First-principles data

1. Cu2HPS4 [P1]: DFT-PBEsol cell volume per atom 16.2 Å3/atom
2. Be$_4$Zn$_2$Se$_5$Te [P3m1, No. 156]: DFT-HSE06 cell volume per atom 19.9 Å3/atom
3. As$_4$SeS$_2$ [R$\bar{3}$m, No. 166]: rev-vdW-DF2 cell volume per atom 21.4 Å3/atom
4. Si$_3$C$_2$Sn [P3m1, No. 156], at 12 GPa: DFT-r2SCAN cell volume per atom 14.1 Å3/atom
5. famatinite Cu3SbS4 [I-42m], -0.8% uniaxial strain along [110]: DFT-r2SCAN cell volume per atom 19.3 Å3/atom [observed: unstrained Cu3SbS4 (I-42m): volume = 19.49 Å³/atom (diffraction)]
6. TiRh$_2$Al$_5$ [Cm, No. 8], +1.6% uniaxial strain along [001]: DFT-PBEsol cell volume per atom 14.8 Å3/atom
7. ZrTaGaC [P-6m2]: DFT-PBEsol cell volume per atom 15.2 Å3/atom
8. In$_2$GaAlO$_6$ [Cm, No. 8]: SevenNet-0 (machine-learned potential) cell volume per atom 12.3 Å3/atom